Calculated properties

TiZr3N4 (Cmmm, No. 65) / DFT (PBEsol) / electron-phonon coupling constant λ 0.745 / electrons' mean free path at 300 K 4.538 nm
cubic LuH2, at p = 2 GPa / r2SCAN meta-GGA / electron-phonon coupling constant λ 0.326 / electrons' mean free path at 300 K 10.38 nm
LaIn3 (Pm-3m), +1.5% uniaxial strain along [110] / DFT (PBEsol) / electron-phonon coupling constant λ 0.481 / electrons' mean free path at 300 K 8.162 nm; vs lab value: unstrained LaIn3 (Pm-3m): electron–phonon coupling constant 0.44 (by McMillan's formula, from Tc and heat capacity)
TiVSi4 (F222, No. 22), cell parameters taken from HfTiSi4 / DFT (PBEsol) / electron-phonon coupling constant λ 0.229 / electrons' mean free path at 300 K 10.97 nm
SbIn (Pm-3m, No. 221), cell parameters taken from RhIn / DFT (PBEsol) / electron-phonon coupling constant λ 0.423 / electrons' mean free path at 300 K 19.95 nm
fluorite-type In2Au / DFT (PBEsol) / electron-phonon coupling constant λ 0.386 / electrons' mean free path at 300 K 15.51 nm
B2 MoTa / DFT (PBEsol) / electron-phonon coupling constant λ 0.255 / electrons' mean free path at 300 K 17.02 nm
B2 AlRu / DFT (PBEsol) / electron-phonon coupling constant λ 0.369 / electrons' mean free path at 300 K 8.794 nm
rock-salt LaTe, at p = 1.5 GPa / r2SCAN meta-GGA (remark: doubtful) / electron-phonon coupling constant λ 0.482
fcc Ir (Fm-3m) / r2SCAN meta-GGA / electron-phonon coupling constant λ 0.429 / electrons' mean free path at 300 K 8.520 nm; vs lab value: electron–phonon coupling constant 0.35 (fcc)
AlB2-type ZrB2, uniaxially strained by +0.8% along [11-20] / r2SCAN meta-GGA / electron-phonon coupling constant λ 0.128 / electrons' mean free path at 300 K 46.37 nm
TaP (P63/mmc, No. 194) / DFT (PBEsol) (remark: doubtful) / electron-phonon coupling constant λ 0.377
Al2Lu (Fd-3m, No. 227), cell parameters taken from LaAl2 / DFT (PBEsol) / electron-phonon coupling constant λ 0.494 / electrons' mean free path at 300 K 5.093 nm
bcc Na / r2SCAN meta-GGA / electron-phonon coupling constant λ 0.162 / electrons' mean free path at 300 K 47.96 nm; vs lab value: electron–phonon coupling constant 0.16 (empirical, from tunnelling, Tc and specific heat)
C15 LaPt2 (Fd-3m) / DFT (PBEsol) / electron-phonon coupling constant λ 0.202 / electrons' mean free path at 300 K 9.592 nm
WMo (P21/m) / DFT (PBEsol) / electron-phonon coupling constant λ 0.340 / electrons' mean free path at 300 K 14.73 nm
rock-salt HfN (Fm-3m, No. 225) / r2SCAN meta-GGA / electron-phonon coupling constant λ 0.970 / electrons' mean free path at 300 K 4.320 nm
Pt, uniaxially strained by +1.5% along [110] / DFT (PBEsol) / electron-phonon coupling constant λ 0.560 / electrons' mean free path at 300 K 5.813 nm; vs lab value: unstrained Pt (Fm-3m): electron–phonon coupling constant 0.6 (empirical, from tunnelling, Tc and specific heat)
AlB2-type VB2 (P6/mmm, No. 191), strained +2.25% in shear between [0001] and [11-20] / DFT (PBEsol) / electron-phonon coupling constant λ 0.309 / electrons' mean free path at 300 K 9.772 nm
Ag / DFT (PBEsol) / electron-phonon coupling constant λ 0.122 / electrons' mean free path at 300 K 52.65 nm; vs lab value: electron–phonon coupling constant 0.1 (empirical, from tunnelling, Tc and specific heat)
CdMg2 (Fm-3m, No. 225) / DFT (PBEsol) / electron-phonon coupling constant λ 0.329 / electrons' mean free path at 300 K 16.98 nm
TiN, biaxial ε∥ = +1%, (110) plane / r2SCAN meta-GGA / electron-phonon coupling constant λ 0.797 / electrons' mean free path at 300 K 3.457 nm
rock-salt ZrN, uniaxially strained by +1% along [110] / DFT (PBEsol) / electron-phonon coupling constant λ 0.700 / electrons' mean free path at 300 K 5.968 nm; vs lab value: unstrained ZrN (Fm-3m): electron–phonon coupling constant 0.67
CsCl-type PdCa / r2SCAN meta-GGA / electron-phonon coupling constant λ 0.138 / electrons' mean free path at 300 K 24.40 nm
rock-salt ScS (Fm-3m, No. 225) / r2SCAN meta-GGA / electron-phonon coupling constant λ 0.914 / electrons' mean free path at 300 K 2.606 nm; vs lab value: electron–phonon coupling constant 0.61 (rocksalt, ceramic, by McMillan's formula, specific heat with McMillan formula)
D022 TaAl3 (I4/mmm), -3.6% biaxial strain in the (110) plane / r2SCAN meta-GGA (remark: doubtful) / electron-phonon coupling constant λ 0.092 / electrons' mean free path at 300 K 44.88 nm
CsCl-type CdSr, strained +3.38% in shear between [001] and [110] / DFT (PBEsol) (remark: doubtful: the k-mesh, or the interpolation on it, may be too coarse) / electron-phonon coupling constant λ 0.359
BaAu2 (P6/mmm), -1% biaxial strain in the (10-10) plane / DFT (PBEsol) / electron-phonon coupling constant λ 0.311 / electrons' mean free path at 300 K 12.47 nm
MgRh (Pm-3m, No. 221), cell parameters taken from RhAl / r2SCAN meta-GGA / electron-phonon coupling constant λ 0.158 / electrons' mean free path at 300 K 24.38 nm
AuCu3-type Pt3Y / DFT (PBEsol) / electron-phonon coupling constant λ 0.275 / electrons' mean free path at 300 K 11.28 nm
beta1-Ni3Si, at p = 1.5 GPa / DFT (PBEsol) (remark: doubtful) / electron-phonon coupling constant λ 0.108 / electrons' mean free path at 300 K 11.02 nm
Rb (Im-3m) / r2SCAN meta-GGA / electron-phonon coupling constant λ 0.096 / electrons' mean free path at 300 K 54.62 nm